* Ga2MgGeN4 (#82): PBEsol on HSE06 bands+SOC electron mobility at 300 K (mean over directions) 1267 cm²/(V s), electron mobility at 300 K (in the basal plane) 1284 cm²/(V s), electron mobility at 300 K (along c) 1232 cm²/(V s), hole mobility at 300 K (mean over directions) 49.90 cm²/(V s), hole mobility at 300 K (in the basal plane) 52.69 cm²/(V s), hole mobility at 300 K (along c) 44.32 cm²/(V s)
* HfNbCGa (P63mc), on the lattice of HfNbCSn: PBEsol resistivity from phonons at 300 K (in the basal plane) 32.64 μΩ cm, resistivity from phonons at 300 K (along c) 28.75 μΩ cm, electron-phonon coupling constant λ 0.274, electrons' mean free path at 300 K 8.254 nm
* Na2LiBrI2 (Cmcm): r2SCAN+D3(BJ) (remark: doubtful: it includes the strain energy of another functional's geometry) energy of mixing from Na3BrI2 and Li3BrI2 in the I4/mmm structure 7.969 meV/atom
* GaB3Sb2As2 (#8), +2% strain applied along the [010] axis: r2SCAN (remark: doubtful: differences from other cells or methods may come from unequal k-meshes, smearings or other settings; without LO-TO splitting) highest zone-center phonon 623 cm-1
* SrCaLa2Pt8 (C2/m): SG4 density of states within about 0.4 eV of the Fermi level 0.649 states/eV per atom, energy of mixing from CaLaPt4 and SrLaPt4 in the Immm structure 2.796 meV/atom
* SrCdC2N4 (R-3m), 1 + 1 superlattice: PBEsol shear modulus (Hill average) 17.63 GPa, Young's modulus (Hill average) 49.14 GPa, elastic constant C11 90.88 GPa, elastic constant C12 52.00 GPa, elastic constant C13 63.43 GPa, elastic constant C33 203.0 GPa
* rhombohedral molybdenum disulphide, -1.5% strain applied along the [11-20] axis: LDA volume 16.8 Å³/atom [experimental value: unstrained MoS2 (R3m): volume = 17.61 Å³/atom (diffraction)]
* BaPdInSn intermetallic (#160): r2SCAN formation energy -0.67 eV/atom
* Th2N2Se (P-3m1), -1% uniaxial strain along [1-100]: r2SCAN energy relative to the unstrained cell 0.940 meV/atom, uniaxial stress, positive in tension -1.476 GPa
* Ca2SeH2 (#139): r2SCAN formation energy -1.28 eV/atom
* Al3InP2As2 (#35): HSE06 highest zone-centre vibration of the computed cell 412.1 cm⁻¹
* BaO2 (Cmcm), -3.6% uniaxial strain along [010]: PBEsol (remark: without LO-TO splitting) highest zone-center phonon 893 cm-1 [experimental value: unstrained BaO2 (I4/mmm): highest zone-centre phonon = 843 cm⁻¹ (powder, Raman)]
* NbBaSbO6 (#8): PBEsol volume 15.8 Å³/atom
* Ni2Ga2Sn intermetallic (#164), biaxially strained by -4.5% in the (0001) plane: r2SCAN lattice constant a 4.056 Å, lattice constant c 5.075 Å, density 8.624 g/cm³, mean distance to the nearest neighbour 2.408 Å, shortest distance from Ni to its first shell of neighbours 2.387 Å, longest distance from Ni to its first shell of neighbours 2.886 Å
* BaBi intermetallic (#187): SG4 formation energy -0.84 eV/atom
* manganese cobalt germanide Mn3Co4Ge (#139), biaxially strained by +1.6% in the (100) plane: PET-OMat-S (machine-learned potential) volume 11.8 Å³/atom
* SnSiO4 (#65), +1% strain applied along the [001] axis: PBEsol (remark: without LO-TO splitting) highest zone-center phonon 824 cm-1
* NbNi4 intermetallic (#87): HISS volume 11.5 Å³/atom
* WReSe2Te2 (#156): rVV10 lowest optical phonon at the zone centre (negative if imaginary) 21.02 cm⁻¹
* Ti4SiGe3 (#8), lattice parameters set to Sn4SiGe3 values: HISS computed band gap 0.00 eV
* CsO4I (#216): LDA Poisson's ratio (Hill average) 0.315, longitudinal speed of sound in a polycrystal 2.952 km/s, transverse speed of sound in a polycrystal 1.534 km/s, elastic Debye temperature 183.2 K
* BaTiNb2O8 (P-3m1), +1.5% uniaxial strain along [11-20]: r2SCAN energy relative to the unstrained cell 1.044 meV/atom, uniaxial stress, positive in tension 1.330 GPa
* magnesium cadmium oxide MgCdO2 (#59): PBEsol lowest optical phonon at the zone centre (negative if imaginary) 93.37 cm⁻¹, mean electronic relative permittivity 4.825, long-wavelength refractive index (mean over directions) 2.197
* CdSiF6 (#148), lattice parameters set to HgSiF6 values: r2SCAN static dielectric constant 5.3
* niobium ruthenium silicide NbRu5Si4 (#123): PBEsol volume 12.9 Å³/atom
* Cd2TeS (#115): SCAN+rVV10 computed band gap 0.78 eV
* PbSn4GeSi2 (#8): HSE06 volume 29.8 Å³/atom
* strontium palladium arsenide SrPdAs (#194): MS-B86bl formation energy -0.98 eV/atom
* rubidium thallium telluride RbTlTe (#160): HSE06 computed band gap 1.93 eV
* SO3 (P21/c), +1.5% biaxial strain in the (001) plane: HSE06+D3(BJ) lowest optical phonon at the zone centre (negative if imaginary) 40.29 cm⁻¹
* CaBaSe2O6 (#148): HSE06 formation energy -1.88 eV/atom
* MgYRhCu intermetallic (#216): LAK formation energy -0.42 eV/atom